First-principles data

When Al3 As2 Ga2 In1 P4 (P1) is calculated with PBEsol, the V/N is 21.8 A^3/atom.

Measurements on GaN (P63mc) find a volume of 11.52 Å³/atom (diffraction). We ran PBEsol on β-gallium mononitride and found that its V/N is 11.4 A^3/atom.

We ran r2SCAN on HfMoN2 (P-6m2) and found that its V/N is 10.7 A^3/atom.

When N3 Nb1 Ti2 (Immm) is calculated with PBE, the V/N is 10.0 A^3/atom.

When Al1 Ga1 In2 O6 (R3) is calculated with PBEsol, the V/N is 11.3 A^3/atom.

When As5 O12 Sb3 (P1) is calculated with PBE+D3(BJ), the V/N is 16.5 A^3/atom.

When GeSnSi2O8 (P2/m) is calculated with PBEsol, the V/N is 9.3 A^3/atom.

When Nb1 Si8 Ti2 V1 (C222) is calculated with PET-OMAD-S (machine-learned potential), the V/N is 13.6 A^3/atom.